DFT results

Compound  Symmetry  Case  Functional  Volume [Å^3/atom]  measured
AgNiAl3  No. 160  -  DFT (PBE)  15.4  -
SrTl  No. 221  -  DFT (PBE)  35.0  volume = 32.58 Å³/atom (diffraction)
β-Sn3N4  -  -2% (11-20) biaxial strain  DFT (PBE)  16.8  -
Ir7Pt  No. 65  -2.4% (010) biaxial strain  GFN1-xTB (tight binding)  15.2  -